compound & symmetry & case & theory & mean atomic volume [Å3/atom] & measured \\
\hline
zinc-blende ZnS & F-43m & - & PBEsol & 19 & volume = 20.51 Å³/atom (diffraction) \\
Ba$_{3}$RhNbO$_{7}$ & I4mm & under biaxial strain of -1.2% in the (100) plane & PBEsol & 14 & - \\
ordered Na$_{0.5}$Li$_{0.5}$H & P4/mmm & under biaxial strain of +2% in the (001) plane & PBEsol & 11 & - \\
ZnCdSc4O8 & F-43m & - & r2SCAN & 13 & - \\
tetragonal silicon(IV) sulfide & I$\bar{4}$2d & uniaxially strained by -3% along [100] & PBEsol & 21 & unstrained SiS2 (I-42d): volume = 21.34 Å³/atom (diffraction) \\
gamma-cuprous iodide & - & - & PBEsol+D3 & 25 & volume = 29.08 Å³/atom (diffraction) \\
ordered CuTe$_{0.5}$Se$_{0.5}$ & P$\bar{6}$m2 & under biaxial strain of -3% in the (0001) plane & revPBE & 20 & - \\
B2 ScRu & - & uniaxially strained by -3% along [110] & PBE & 16 & unstrained ScRu (Pm-3m): volume = 16.43 Å³/atom (diffraction) \\
ordered MoSe$_{1.5}$Te$_{0.5}$ & P3m1 & under biaxial strain of +1.6% in the (0001) plane & rev-vdW-DF2 & 22 & - \\
Nb$_{2}$VMn$_{8}$Al & P3m1 & - & PBE & 13 & - \\
zinc-blende ZnSe & - & - & MACE-MPA-0+D3(BJ) (machine-learned potential) & 23 & volume = 22.55 Å³/atom (diffraction) \\
ordered MoSi$_{0.5}$Ge$_{1.5}$ & Pm & - & PBE & 16 & - \\
2H-WSSe & - & - & GFN1-xTB (tight binding) & 18 & - \\
CdHg$_{2}$Se$_{3}$ & C222 & - & LDA & 28 & - \\
HgZn3Se2Te2 & Pmm2 & +1.5% uniaxial strain along [100] & Stillinger-Weber (force field) & 27 & - \\
TiSiAs$_{2}$O & Cm & - & PBEsol & 17 & - \\
Pd$_{3}$Bi$_{2}$Se$_{2}$ & R$\bar{3}$m & - & SevenNet-l3i5 (machine-learned potential) & 22 & - \\
SrMn$_{2}$BiO$_{6}$ & I4mm & - & r2SCAN & 12 & - \\
AgZr$_{2}$ & I4/mmm & - & LDA & 20 & volume = 21.08 Å³/atom (diffraction) \\
ilmenite-type LN & - & - & MACE-MPA-0 (machine-learned potential) & 12 & volume = 11.26 Å³/atom (diffraction) \\
K$_{3}$Bi$_{2}$ & C2/c & - & PBE & 43 & - \\
SnMoS$_{4}$ & P2/m & - & rev-vdW-DF2 & 21 & - \\
GeBi$_{2}$Te$_{4}$ & I$\bar{4}$m2 & - & PW91 & 34 & GeBi2Te4 (R-3m): volume = 29.61 Å³/atom (diffraction) \\
dibarium titanate & I4/mmm & - & PET-OMat-S (machine-learned potential) & 16 & Ba2TiO4 (P21/c): volume = 17.65 Å³/atom (diffraction) \\